Simulation summary

| Compound | Space group | Case | Theory | Result | lab value |
|---|---|---|---|---|---|
| tetragonal CaAg₂O₄ | I4₁/a | - | DFT (PBEsol) | computed direct band gap 1.178 eV | - |
| α-TiCl3 | R-3 | - | r²SCAN+rVV10 | volume 22 Å^3/atom | volume 24.04 Å³/atom (diffraction) |
| CrS | P63/mmc | +2.4% biaxial strain in the (0001) plane, other dimensions held | hybrid DFT (HSE06) | magnetic moment per atom 0.0 μB per atom | - |
| monoclinic WRu₃O₈ | C2/m | pressurized to 5 GPa | PBEsol+U | DOS near E_F (about ±0.4 eV) 0.539 states/eV per atom | - |